First-principles data

Crystal & Symmetry & Method & Result & lab value \\
\hline
(12$\bar{3}$2) Zr$_{2}$Co$_{17}$ surface & R$\bar{3}$m, #166 & r2SCAN & surface energy γ 2.47 J m⁻² & - \\
(0001) KPt$_{2}$S$_{3}$ surface & R$\bar{3}$m, #166 & r²SCAN+rVV10 & surface energy γ 0.29 J m⁻² & - \\
CaAu$_{10}$Zn$_{2}$ & Fmmm, #69 & r2SCAN & net magnetic moment μ 0.00 μ_B/atom & - \\
SrMg$_{3}$O$_{4}$ & Pm$\bar{3}$m, #221 & HSE06 & computed direct band gap 3.75 eV & - \\
(110) Sc$_{4}$TiCo$_{5}$ surface & P4/mmm, #123 & r2SCAN & workfunction 4.12 eV & - \\
calcite-type InBO$_{3}$ & - & DD-r²SCANH with spin-orbit coupling & computed band gap E$_{g}$ 6.28 eV & band gap 5.4 eV (powder) \\
LaCoRuGe2 & I-4m2 & r2SCAN & average volume per atom 18.0 Å³ per atom & - \\
Zr$_{3}$ON & C2/m, #12 & r2SCAN & K$_{0}$ 186 GPa & - \\
CuCdSb & F-43m & r2SCAN & lowest formation energy of an A$_{B}$ + B$_{A}$ antisite defect pair 0.80 eV & - \\
CsNd2CuS4 & Cmcm & HSE06 & E$_{f}$ -1.83 eV/atom & - \\
HfZr$_{2}$N$_{4}$ & Pnma, #62 & HSE06 & average volume per atom 11.6 Å³ per atom & - \\
(0001) K$_{3}$Ag$_{3}$As$_{2}$ surface & R$\bar{3}$m, #166 & r²SCAN+rVV10 & IP 2.65 eV & - \\